{"formula": "Zr2InN", "sg": "R-3m", "xc": "DFT (r2SCAN)", "plasma energy (a) [eV]": 4.0, "plasma energy (c) [eV]": 3.8}
{"formula": "hexagonal YScZn₂Sn₂", "sg": "P6₃/mmc", "xc": "DFT (r2SCAN)", "plasma energy [eV]": 2.3, "root mean square Fermi speed [×10⁶ m/s]": 0.53, "states of both spins at Fermi level [per eV per atom]": 0.16, "electron phonon coupling lambda": 0.12, "transport electron phonon coupling": 0.12, "phonon energy below which half of the transport coupling lies [meV]": 17}
{"formula": "hexagonal pentacopper silicide", "sg": "P6̄2m", "xc": "DFT (r2SCAN)", "plasma energy [eV]": 7.2, "root mean square Fermi speed [×10⁶ m/s]": 0.86, "coupling weighted logarithmic mean phonon energy [meV]": 17, "coupling weighted root mean square phonon energy [meV]": 22, "lambda times mean square phonon energy [meV²]": 160, "phonon energy below which half of lambda lies [meV]": 17}
{"formula": "orthorhombic Zr₂S", "sg": "Pnnm", "xc": "DFT (PBEsol)", "plasma energy [eV]": 1.9, "root mean square Fermi speed [×10⁶ m/s]": 0.20, "states of both spins at Fermi level [per eV per atom]": 0.60, "electron phonon coupling lambda": 0.39, "transport electron phonon coupling": 0.40, "phonon energy below which half of the transport coupling lies [meV]": 19}
{"formula": "monoclinic Ca₂Pt₂Ga", "sg": "C2/c", "xc": "PBEsol + spin-orbit coupling", "plasma energy [eV]": 2.1, "root mean square Fermi speed [×10⁶ m/s]": 0.32, "coupling weighted logarithmic mean phonon energy [meV]": 13, "coupling weighted root mean square phonon energy [meV]": 16, "lambda times mean square phonon energy [meV²]": 61, "phonon energy below which half of lambda lies [meV]": 12}
{"formula": "trigonal HfRh₃Zn₂", "sg": "P3̄m1", "xc": "DFT (r2SCAN)", "plasma energy (a) [eV]": 4.3, "plasma energy (c) [eV]": 3.5}
{"formula": "monoclinic tungsten mononitride", "sg": "Cm", "xc": "PBEsol + spin-orbit coupling", "plasma energy [eV]": 2.2, "root mean square Fermi speed [×10⁶ m/s]": 0.43, "coupling weighted logarithmic mean phonon energy [meV]": 29, "coupling weighted root mean square phonon energy [meV]": 46, "lambda times mean square phonon energy [meV²]": 300, "phonon energy below which half of lambda lies [meV]": 24}
{"formula": "tetragonal Ca₂Pt₄P₃", "sg": "I4̄m2", "xc": "PBEsol + spin-orbit coupling", "remark": "Its bands change steeply within kT of the Fermi level, as in a semimetal, so the values depend strongly on where the functional puts the bands' edges", "plasma energy (a) [eV]": 3.0, "plasma energy (c) [eV]": 1.7}
{"formula": "Pd2Si", "sg": "I4/mmm", "xc": "DFT (r2SCAN)", "plasma energy [eV]": 7.1, "root mean square Fermi speed [×10⁶ m/s]": 0.96, "states of both spins at Fermi level [per eV per atom]": 0.32, "electron phonon coupling lambda": 0.27, "transport electron phonon coupling": 0.30, "phonon energy below which half of the transport coupling lies [meV]": 13, "lab value": "Pd2Si (P-62m): plasma energy = 2.8 eV (Drude fit to optical constants)"}
{"formula": "orthorhombic CaSn", "sg": "Cmcm", "xc": "PBEsol + spin-orbit coupling", "plasma energy (a) [eV]": 3.2, "plasma energy (b) [eV]": 2.5, "plasma energy (c) [eV]": 3.5}
{"formula": "Zr3P", "sg": "P42/n", "xc": "DFT (PBEsol)", "plasma energy (a) [eV]": 1.7, "plasma energy (c) [eV]": 1.7}
{"formula": "FeB-type hafnium monosilicide", "xc": "DFT (r2SCAN)", "plasma energy (a) [eV]": 2.9, "plasma energy (b) [eV]": 3.0, "plasma energy (c) [eV]": 2.9}
{"formula": "orthorhombic YCu₄Al", "sg": "Cmmm", "xc": "DFT (r2SCAN)", "plasma energy [eV]": 6.1, "root mean square Fermi speed [×10⁶ m/s]": 0.68, "coupling weighted logarithmic mean phonon energy [meV]": 16, "coupling weighted root mean square phonon energy [meV]": 20, "lambda times mean square phonon energy [meV²]": 130, "phonon energy below which half of lambda lies [meV]": 15}
{"formula": "tetragonal Fe₃Co₄", "sg": "I4/mmm", "xc": "DFT (PBEsol)", "plasma energy (carriers by spin, majority) [eV]": 5.5, "states at Fermi level (carriers by spin, majority) [per eV per atom]": 0.15, "electron phonon coupling lambda (carriers by spin, majority)": 0.074, "transport electron phonon coupling (carriers by spin, majority)": 0.07, "plasma energy (carriers by spin, minority) [eV]": 2.1, "states at Fermi level (carriers by spin, minority) [per eV per atom]": 0.42}
{"formula": "orthorhombic SrAu₂", "sg": "Imma", "xc": "PBEsol + spin-orbit coupling", "plasma energy (a) [eV]": 5.0, "plasma energy (b) [eV]": 3.9, "plasma energy (c) [eV]": 4.5}
{"formula": "tetragonal Nb₅Sb₄", "sg": "I4/m", "xc": "DFT (r2SCAN)", "plasma energy (a) [eV]": 2.6, "plasma energy (c) [eV]": 3.0}